Computed values

With PET-OMat-S (machine-learned potential), we obtain for Ni3Au2CuSn6 (P-3m1) a mean atomic volume of 19.5 Å³ per atom.
With DFT-PBEsol, we obtain for anatase-type SnO2 (keeping the ZrO2 lattice) (remark: without LO-TO splitting) a highest phonon wavenumber at q = 0 (without LO–TO splitting) of 732 cm-1. Measurements on unstrained SnO2 (rutile, P42/mnm) find a highest zone-centre phonon of 776 cm⁻¹ (B2g Raman).
Calculations on PbZr3O4F6 (Fm-3m) (+1.5% biaxial strain in the (001) plane, other dimensions held) with DFT-PBEsol yield a theoretical direct band gap of 3.442 eV.
With RPBE, we obtain for a sheet of SnMoS4 (+2% biaxial strain in its plane) a DOS near E_F (about ±0.2 eV) of 0.415 states/eV per atom.
Calculations on TiMoRh3Co3 (P4mm) with PET-OMat-S (machine-learned potential) yield a formation enthalpy of -0.30 eV per atom.
With DFT-PBEsol, we obtain for cubic double perovskite Ba2MgWO6 (-3% axial strain in the [001] direction) a theoretical E_gap of 2.72 eV.
With SevenNet-l3i5 (machine-learned potential), we obtain for CaBe2CS (P3m1) a mean atomic volume of 13.1 Å³ per atom.
Calculations on SrCaCd4P4 (C2/m) with DFT-PBEsol yield a shear sound speed (polycrystalline) of 2.678 km/s and a θ_D from the mean sound velocity of 313.9 K.
With DFT-PBE, we obtain for a sheet of VWS2Se2 (+2% uniaxial strain in its plane, at right angles to a shortest lattice vector) a DOS near E_F (about ±0.2 eV) of 0.551 states/eV per atom.
With GW (G0W0 from PBE), we obtain for ordered Sc0.25Al0.75N (Pm) a theoretical direct band gap of 4.927 eV.
Calculations on RuCoNiSi6 (I4mm) (at 4.5 GPa) with TPSS yield a DOS near E_F (about ±0.2 eV) of 0.342 states/eV per atom.
With DFT-PBEsol, we obtain for Hf5CN4 (R-3m) (-1% axial strain in the [0001] direction) a mean atomic volume of 11.5 Å³ per atom.
With DFT-PBEsol, we obtain for Ga3AgSn (R3m) a formation enthalpy of 0.03 eV per atom.
Calculations on PtNiSi (F-43m) (at 5 GPa) with PET-OMat-S (machine-learned potential) yield a lowest zone-centre optic mode frequency (negative when imaginary) of 191.2 cm-1.
With DFT-PBEsol, we obtain for MgSnN2 (P3m1) (keeping the MgGeN2 lattice) a lowest zone-centre optic mode frequency (negative when imaginary) of 83.59 cm-1.
With DFT-PBEsol, we obtain for Sr3Ti2SnO9 (P4/mmm) a mean atomic volume of 12.4 Å³ per atom.
With DFT (LDA), we obtain for NaLaSn2O6 (Fm-3m) (at 2.5 GPa) (remark: doubtful) a hole eff. mass (directional harmonic avg.) of 1.129 m0.
With DFT (LDA), we obtain for B31 NiSi ((010)-plane biaxial strain: -2%) an E(ε) − E(0) of 5.832 meV/atom and a ⟨σ_∥⟩ (tension positive) of -4.159 GPa.
With MACE-MPA-0+D3(BJ) (machine-learned potential), we obtain for cubic Ag2O (Pn-3m) (-0.8% biaxial strain in the (110) plane) an E(ε) − E(0) of -0.007 meV/atom and a ⟨σ_∥⟩ (tension positive) of 0.004 GPa.
Calculations on α-Ti (P63/mmc) with DFT-PBE (remark: without LO-TO splitting) yield a highest phonon wavenumber at q = 0 (without LO–TO splitting) of 182 cm-1.
With DFT-PBE, we obtain for cubic HfO2 (Fm-3m) a mean atomic volume of 10.9 Å³ per atom. Measurements on HfO2 (Fm-3m) find a volume of 11.15 Å³/atom (diffraction).
Calculations on Cd3Ga8 (Immm) with PET-OMat-S (machine-learned potential) yield a mean atomic volume of 21.7 Å³ per atom.
With rVV10, we obtain for In2B4N5As (Cm) a formation enthalpy of -0.40 eV per atom.
With rev-vdW-DF2, we obtain for ordered Ta0.5Nb0.5P (Pmm2) a mean atomic volume of 16.0 Å³ per atom.
Calculations on BaAl2ZrO6 (R32) with MACE-MPA-0+D3(BJ) (machine-learned potential) yield a mean atomic volume of 11.0 Å³ per atom.
Calculations on ordered AlSb0.5As0.5 (R3m) ((0001)-plane biaxial strain: -2.4%) with GW (G0W0 from PBE) yield a theoretical direct band gap of 1.344 eV.
With DFT-PBEsol, we obtain for Sr2PbZrO6 (P4/mmm) (on the lattice of Sr2TiZrO6) a ⟨d_NN⟩ of 2.166 Å and a mean distance between the lead site and the 6 closest atoms of 2.022 Å.
With PW91, we obtain for NbW3 (Cmmm) (under biaxial strain of +3% in the (001) plane, other dimensions fixed) a theoretical E_gap of 0.00 eV.
Calculations on W2MoN3 (Immm) with DFT-PBE yield a mean atomic volume of 10.3 Å³ per atom.
With DFT (r2SCAN), we obtain for K3LiCr2O8 (P-3m1) (remark: doubtful: it includes the strain energy of another functional's geometry) a formation enthalpy of -2.13 eV per atom.
With PET-OMat-S (machine-learned potential), we obtain for W2MoSi6 (C222) (-2.4% biaxial strain in the (010) plane) a lowest zone-centre optic mode frequency (negative when imaginary) of 145.3 cm-1.
With DFT (r2SCAN), we obtain for Ru2Rh (C2/c) a mean atomic volume of 13.6 Å³ per atom.